DFT results

With DFT (r2SCAN), we obtain for Ag2SrSnCl6 (R3) an energy of formation of -1.4 eV/atom.
Calculations on iridium nickel silicide (Ir4NiSi2) (R-3m, rhombohedral) ((0001) biaxial strain, ε = +4.5%) with DFT (r2SCAN) yield a lowest optical phonon at the zone centre (negative if imaginary) of 90.19 cm⁻¹.
With hybrid DFT (HSE06), we obtain for silver zinc lead sulfide (Ag2ZnPbS4) (I-4, tetragonal) a volume of 24 Å³/atom.
With vdW-DF3-opt2, we obtain for the Ca-Bi compound CaBi (P63/mmc, hexagonal) a volume of 34 Å³/atom.
With DFT (LDA), we obtain for rhombohedral WS2 (under uniaxial strain of -1.2% in the [1-100] direction) a volume of 17 Å³/atom. Experimentally, unstrained WS2 (R3m) has a volume of 17.74 Å³/atom (diffraction).
With DFT-PBEsol, we obtain for the Cu-Ga-Sn compound Cu2Ga2Sn (P-3m1, trigonal) a resistivity times mean free path, ρλ (along c) of 7.419 10⁻¹⁶ Ω m².
Calculations on NaCd2AlSe3S (Cm) with MACE-MPA-0+D3(BJ) (machine-learned potential) yield a shear modulus (Hill average) of 8.83 GPa, a Young's modulus (Hill average) of 24.35 GPa, a Poisson's ratio (Hill average) of 0.379, a longitudinal speed of sound in a polycrystal of 3.246 km/s, a transverse speed of sound in a polycrystal of 1.431 km/s and an elastic Debye temperature of 162.0 K.
With DFT-PBEsol, we obtain for silver sodium indium iodide (Ag2NaInI4) (P2/m, monoclinic) a computed band gap of 1.0 eV.
Calculations on the Ca-Ag-Ga compound CaAg3Ga (I4mm, tetragonal) (constrained to the BaAg3Ga lattice) with DFT-PBEsol yield a density of states within about 0.2 eV of the Fermi level of 0.452 states/eV per atom.
With DFT-PBEsol, we obtain for HgZn3Se2Te2 (P3m1, trigonal) a volume of 27 Å³/atom.
Calculations on LaPtGe2Si (I4mm, tetragonal) with rev-vdW-DF2 yield a lowest optical phonon at the zone centre (negative if imaginary) of 83.32 cm⁻¹.
Calculations on KAgZrF6 (P312) (at 10 GPa) with DFT (r2SCAN) yield a lattice constant a of 6.014 Å, a density of 4.538 g/cm³, a mean distance to the nearest neighbour of 2.088 Å, a shortest distance from Ag to its first shell of neighbours of 2.370 Å, a longest distance from Ag to its first shell of neighbours of 2.370 Å and a change in volume of -22.24 %.
With DFT (LDA), we obtain for ZnSeO4 (I41/a, tetragonal) a bulk modulus of 58 GPa.
Calculations on the Co-Sn-Pb compound Co2Sn3Pb (Fmm2, orthorhombic) (P = 4 GPa) with rev-vdW-DF2 yield a density of states within about 0.2 eV of the Fermi level of 0.532 states/eV per atom.
Calculations on magnesium cadmium telluride (MgCd3Te4) (P3m1, trigonal) (under uniaxial strain of -1% in the [1-100] direction) with DFT-PBEsol yield a volume of 34 Å³/atom.
Calculations on kesterite Cu2ZnSiTe4 with MS0 yield a volume of 26 Å³/atom.
With hybrid DFT (HSE06), we obtain for InAlGa2N3As (Pm, monoclinic) a computed band gap of 0.0 eV.
Calculations on SnPtGe (F-43m) with HISS yield a computed band gap of 0.0 eV.
With hybrid DFT (HSE06), we obtain for scandium indium aluminum nitride (Sc2InAlN4) (Pm, monoclinic) (remark: without LO-TO splitting) a top optical phonon of 685 cm-1.
With DFT (r2SCAN), we obtain for hafnium indium nitride (Hf3InN4) (Pm-3m, cubic) a bulk modulus of 242 GPa.
With DFT (r2SCAN), we obtain for Ba2OTe (P4/nmm) (+1.5% shear strain between [001] and [100]) an energy relative to the unstrained cell of 0.256 meV/atom and a shear stress of 0.169 GPa.
With DFT-PBEsol, we obtain for Cd2ZnS2Te (Imm2, orthorhombic) a mean electron mass of 0.09 m_e.
With hybrid DFT (HSE06), we obtain for Mo2GeSi3 (P4/mmm, tetragonal) a lowest optical phonon at the zone centre (negative if imaginary) of 171.8 cm⁻¹.
With DFT (r2SCAN), we obtain for hafnium lead silicide (Hf10PbSi) (C2/m, monoclinic) a mean distance from the Hf site to its 12 nearest neighbours of 3.122 Å.
With DFT-PBEsol, we obtain for indium aluminum molybdenum oxide (InAlMo2O8) (P-3m1, trigonal) ((0001) biaxial strain, ε = -0.5%) (remark: without LO-TO splitting) a top optical phonon of 1000 cm-1.
Calculations on the Fe-Co-Pd compound Fe2CoPd (C2/m, monoclinic) with PET-OMat-S (machine-learned potential) yield a volume of 13 Å³/atom.
With hybrid DFT (HSE06), we obtain for Cs2CoCl6 (Fm-3m) (remark: doubtful: the run may have ended in a false, metastable or unconverged electronic or spin state) an energy of formation of -1.2 eV/atom.
With DFT-PBEsol, we obtain for tungsten telluride (W3Te4) (P63/m, hexagonal) (under uniaxial strain of -3% in the [1-100] direction) a density of states within about 0.4 eV of the Fermi level of 0.565 states/eV per atom, an energy relative to the unstrained cell of 6.794 meV/atom and a uniaxial stress, positive in tension of -3.195 GPa.
With DFT-PBEsol, we obtain for SrCa4CdS6 (C2/m) a hole mass (harmonic mean over directions) of 0.552 m_e, a shear modulus (Hill average) of 36.26 GPa, a Young's modulus (Hill average) of 91.08 GPa, a Poisson's ratio (Hill average) of 0.256 and a longitudinal speed of sound in a polycrystal of 5.719 km/s.
With DFT-PBEsol, we obtain for manganese silicide (Mn5Si) (Cmmm, orthorhombic) a volume of 11 Å³/atom.
With DFT-PBEsol, we obtain for nickel boride (Ni2B) (P63/mmc, hexagonal) (constrained to the Pt2B lattice) a lowest optical phonon at the zone centre (negative if imaginary) of -60.10 cm⁻¹.
With DFT (r2SCAN), we obtain for CuInGeS4 (I-4, tetragonal) a static permittivity of 9.